According to TPSS, intermetallic Sc₃Zr (space group Pmm2) has a density of states within about 0.2 eV of the Fermi level of 1.740 states/eV per atom and a mean Fermi velocity of 1.784 10⁵ m/s.
At the HSE06 level, intermetallic Ti₄NbCo (space group P4/mmm) (shear strain of +6.75% between the [001] and [100] directions) shows a density of states within about 0.2 eV of the Fermi level of 0.766 states/eV per atom, a spin polarisation near the Fermi level of -5.25 %, a largest spin moment on one atom of 1.682 μB, an energy relative to the unstrained cell of 16.62 meV/atom and a shear stress of 4.543 GPa.
At the r2SCAN level, LuOsSi3 (space group I4mm) shows a density of states within about 0.2 eV of the Fermi level of 0.353 states/eV per atom.
According to PBEsol, Fe₂CoGe (iron cobalt germanide) (space group F-43m) has a density of states within about 0.2 eV of the Fermi level of 0.471 states/eV per atom, a mean Fermi velocity of 3.832 10⁵ m/s, a spin polarisation near the Fermi level of 30.27 %, a shear modulus (Hill average) of 86.67 GPa, a Young's modulus (Hill average) of 230.6 GPa and an elastic constant C11 of 283.9 GPa.
According to r2SCAN, intermetallic TaWNbRu (space group F-43m) has a density of states within about 0.2 eV of the Fermi level of 0.486 states/eV per atom.
According to LDA, Y₃As₂ (yttrium arsenide) (space group R-3m) has a density of states within about 0.2 eV of the Fermi level of 0.833 states/eV per atom.
At the PBEsol level, NbMoRh2Pt2Zn2 (space group C222) shows a density of states within about 0.2 eV of the Fermi level of 0.678 states/eV per atom, a shear modulus (Hill average) of 82.33 GPa, a Young's modulus (Hill average) of 222.0 GPa, a Poisson's ratio (Hill average) of 0.348, a longitudinal speed of sound in a polycrystal of 5.176 km/s and a transverse speed of sound in a polycrystal of 2.497 km/s.
According to mBEEF, Sc₂SnP (scandium tin phosphide) (space group Cmcm) has a density of states within about 0.2 eV of the Fermi level of 0.382 states/eV per atom.
At the HSE06 level, SrRuO₃ (strontium ruthenium oxide) (space group I4/mcm) (uniaxial [001] strain of +2%) shows a density of states within about 0.2 eV of the Fermi level of 0.165 states/eV per atom, a spin polarisation near the Fermi level of -99.81 %, a largest spin moment on one atom of 1.254 μB, an energy relative to the unstrained cell of 3.354 meV/atom and a uniaxial stress, positive in tension of 4.548 GPa. As measured, unstrained SrRuO3 (Pnma) has an ordered moment of 1.4 μB (for Ru, neutron powder diffraction).
At the TM level, Pt5InAs (space group P4/mmm) shows a density of states within about 0.2 eV of the Fermi level of 0.158 states/eV per atom.
At the PBEsol level, intermetallic TiIr (space group Pmma) shows a density of states within about 0.2 eV of the Fermi level of 0.846 states/eV per atom and a mean Fermi velocity of 4.141 10⁵ m/s.
At the rev-vdW-DF2 level, Ba3InO (space group Pm-3m) (+3% biaxial strain in the (001) plane) shows a density of states within about 0.2 eV of the Fermi level of 0.919 states/eV per atom.
At the PBEsol level, Al5Si (space group Cmmm) shows a density of states within about 0.2 eV of the Fermi level of 0.400 states/eV per atom.
According to LDA, MgHf₃C (magnesium hafnium carbide) (space group Pm-3m) has a density of states within about 0.2 eV of the Fermi level of 0.443 states/eV per atom, a shear modulus (Hill average) of 101.0 GPa, a Young's modulus (Hill average) of 247.1 GPa, an elastic constant C11 of 322.2 GPa, an elastic constant C12 of 62.12 GPa and an elastic constant C44 of 85.26 GPa.
At the PBEsol level, intermetallic MgZrCd (space group P4/nmm) shows a density of states within about 0.2 eV of the Fermi level of 0.584 states/eV per atom, a shear modulus (Hill average) of 35.87 GPa, a Young's modulus (Hill average) of 91.38 GPa, an elastic constant C11 of 117.8 GPa, an elastic constant C12 of 31.52 GPa and an elastic constant C13 of 55.09 GPa.
At the HSE06 level, intermetallic TiTa₄ (space group R-3m) (ε_biax = -3.6% in the (0001) plane, all other strains zero) shows a density of states within about 0.2 eV of the Fermi level of 1.121 states/eV per atom, an energy relative to the unstrained cell of 70.18 meV/atom and a mean in-plane stress, positive in tension of -18.51 GPa.
At the HSEsol level, TiCu₂Ge (titanium copper germanide) (space group P4/mmm) shows a density of states within about 0.2 eV of the Fermi level of 0.315 states/eV per atom and a mean Fermi velocity of 5.310 10⁵ m/s.
According to PBEsol, ω-Nb (space group P6/mmm) has a density of states within about 0.2 eV of the Fermi level of 0.942 states/eV per atom and a mean Fermi velocity of 4.617 10⁵ m/s.
According to vdW-DF3-opt1, PtSeTe (space group C2/m) (+2.25% shear strain between [010] and [001]) has a density of states within about 0.2 eV of the Fermi level of 0.383 states/eV per atom.
At the LDA (VWN) level, Ag3NiAl4 (space group P4/mmm) shows a density of states within about 0.2 eV of the Fermi level of 0.339 states/eV per atom.
At the PBEsol level, La₂InTe (lanthanum indium telluride) (space group P4/mmm) shows a density of states within about 0.2 eV of the Fermi level of 0.791 states/eV per atom, a mean Fermi velocity of 3.382 10⁵ m/s, an elastic constant C11 of 71.99 GPa, an elastic constant C12 of 73.31 GPa, an elastic constant C13 of 12.39 GPa and an elastic constant C33 of 135.8 GPa.
At the PBEsol+SOC level, NbAg (space group P4/nmm) shows a density of states within about 0.2 eV of the Fermi level of 0.755 states/eV per atom.
At the PBEsol level, TaV2C2 (space group R-3m) shows a density of states within about 0.2 eV of the Fermi level of 0.517 states/eV per atom, a shear modulus (Hill average) of 141.4 GPa, a Young's modulus (Hill average) of 357.9 GPa, an elastic constant C11 of 496.5 GPa, an elastic constant C12 of 113.2 GPa and an elastic constant C13 of 155.5 GPa.
At the HSE06 level, CaLa2Zn (space group P4/mmm) (+1.6% biaxial strain in the (100) plane, other dimensions held) shows a density of states within about 0.2 eV of the Fermi level of 0.683 states/eV per atom, a mean Fermi velocity of 2.987 10⁵ m/s, an energy relative to the unstrained cell of 3.629 meV/atom and a mean in-plane stress, positive in tension of 0.955 GPa.